Experimentally, unstrained CaTiO3 (Pnma) has a band gap of 3.3 eV (powder, diffuse reflectance). According to GW (G0W0 from PBE), CaTiO3 [P4mm] (on the lattice of SrTiO3) has a calculated bandgap energy of 3.7 eV. At the LDA level, Pt2CuAl [#123] (+3% uniaxial strain along [110]) shows an a-axis length of 3.983 Å, a lattice parameter c of 3.407 Å, a crystal density of 14.78 g/cm^3, a mean nearest-neighbor separation of 2.621 Å, a min. Pt–1NN distance of 2.621 Å and a longest Pt–X distance (X = first-shell neighbor) of 2.859 Å. According to PBE+D3(BJ), Na2CuF4 [#14] has a CBM effective mass of 4.13 m_e. At the PBEsol level, delafossite CuYO2 [#166] (+4.5% shear strain between [0001] and [1-100]) shows a strain energy of 1.283 meV atom⁻¹ and a shear stress of 0.597 GPa. At the r2SCAN+D3(BJ)-ATM level, TiSiC2 [#160] (-0.8% uniaxial strain along [0001]) shows a calculated Eg (direct) of 1.679 eV. According to SevenNet-0 (machine-learned potential), Ag3FBr2 [P-3m1] has a bulk modulus K of 47 GPa. In the lab, PbHfO3 (perovskite, Pbam) shows a band gap of 3.4 eV (optical measurement). According to HSE06@PBE, cubic perovskite lead hafnate has a calculated Eg (direct) of 3.519 eV. Experimentally, unstrained CuS (P63/mmc) has a volume of 17.01 Å³/atom (diffraction). According to LDA, cupric sulfide (CuS) [#131] (-0.5% uniaxial strain along [110]) has a cell volume per atom of 17 Å3/atom. According to PET-OMat-S (machine-learned potential), BaSrZr2O6 [P4/mmm] has an elastic stiffness coefficient c44 of 76.62 GPa, a ν (Hill average) of 0.251, a longitudinal sound velocity vl (polycrystalline) of 6.904 km s⁻¹, an isotropic aggregate VS of 3.980 km s⁻¹ and a ΘD (elastic) of 535.1 K. At the r2SCAN+D3(BJ) level, Ta2NbSbO10 [#38] (remark: doubtful: it includes the strain energy of another functional's geometry) shows a heat of formation of -2.5 eV/atom. At the MACE-MPA-0 (machine-learned potential) level, Co3NiGeSi3 [#6] shows a heat of formation of -0.5 eV/atom. When unstrained MoN (P63mc) is measured, the volume is 10.01 Å³/atom (diffraction). According to r²SCAN, molybdenum mononitride (MoN) [#194] (+0.8% uniaxial strain along [0001]) has a cell volume per atom of 10 Å3/atom. In experiments on Al3GaO6 (alloy, R-3c), the band gap is 7.88 eV (film, XPS energy-loss onset). According to PBE0, Al3GaO6 [#146] has a calculated Eg (direct) of 7.211 eV. According to PET-OMat-S (machine-learned potential), Nb2Zr2N3 [#139] (+2.4% uniaxial strain along [110]) has a strain energy of 5.808 meV atom⁻¹ and a uniaxial stress (+ tensile, − compressive) of 5.829 GPa. Experimentally, unstrained BP (F-43m) has a volume of 11.68 Å³/atom (diffraction). According to PBE, zinc-blende BP [F-43m] (-4.5% biaxial strain in the (111) plane) has a cell volume per atom of 11 Å3/atom. At the PET-MAD-S 1.6 (machine-learned potential) level, TaNb3N4 [#187] shows a lowest q = 0 optical phonon frequency ν_opt (minus sign if imaginary) of 104.4 cm^-1. At the PET-OMAD-S+D3(BJ) (machine-learned potential) level, AlPS2Te2 [#5] (+3% biaxial strain in the (001) plane) shows a strain energy of 3.108 meV atom⁻¹ and an average in-plane stress (tensile positive) of 0.577 GPa. According to PET-OMAD-S (machine-learned potential), KNaPdH4 [I-4m2] has a lowest q = 0 optical phonon frequency ν_opt (minus sign if imaginary) of 87.12 cm^-1. Measurements on unstrained MnO2 (P42/mnm) find a volume of 9.24 Å³/atom (diffraction). According to PET-OMat-S (machine-learned potential), pyrolusite (manganese dioxide) (+2.25% uniaxial strain along [110]) has a cell volume per atom of 10 Å3/atom. At the PBE level, Sn2InTaO6 [P4/mmm] shows a cell volume per atom of 14 Å3/atom. At the r²SCAN level, SnCdS2 [#123] shows a cell volume per atom of 22 Å3/atom. In the lab, W2B (I4/mcm) shows a density of 17.13 g/cm³ (X-ray density). At the r²SCAN level, ditungsten boride (W2B) [#60] shows a crystal density of 16.04 g/cm^3, a mean nearest-neighbor separation of 2.144 Å, an a-axis length of 4.749 Å, a lattice constant b of 6.148 Å, a lattice parameter c of 5.369 Å and a ⟨d⟩ from the B site to its 6 NNs of 2.161 Å. According to MACE-MPA-0 (machine-learned potential), Li2GaAlO4 [#164] has a cell volume per atom of 11 Å3/atom. When ZrCl4 (P2/c) at ambient pressure is measured, the volume is 27.82 Å³/atom (diffraction). At the LDA level, zirconium(IV) chloride (ZrCl4) [#13] (at 6 GPa) shows a cell volume per atom of 21 Å3/atom. According to rSCAN, PtCoSi [#216] has a mean density of states in a window of roughly ±0.2 eV centred on EF of 0.435 states/eV per atom and a Fermi velocity averaged over the Fermi surface of 6.645 10⁵ m/s. According to MS2, AgCu2Pt [#216] (at 6 GPa) has a mean density of states in a window of roughly ±0.2 eV centred on EF of 0.307 states/eV per atom and a Fermi velocity averaged over the Fermi surface of 8.308 10⁵ m/s. At the PBE level, Mg3ZnTe4 [P-43m] shows a cell volume per atom of 33 Å3/atom. According to HSE03, a 2D sheet of InSbSTe2 (on the lattice of BiSbSTe2) (remark: doubtful) has an electron affinity of 5.1 eV. According to PBE, Sc4Ni7Ga6 [#229] has an a-axis length of 7.936 Å. According to PW91, Ta2O5 [Cmmm] (-3% uniaxial strain along [100]) (remark: doubtful) has a mh* (harmonic average over directions) of 2.281 m_e. According to r²SCAN, BaBe2V2O8 [#164] has a maximum local spin moment of 0.000 μ_B. When MgZnO2 (alloy, P63mc) is measured, the band gap is 4.5 eV (film). At the HSE06@PBE level, MgZnO2 [P3m1] (+2% uniaxial strain along [0001], other dimensions held) shows a calculated Eg (direct) of 3.309 eV.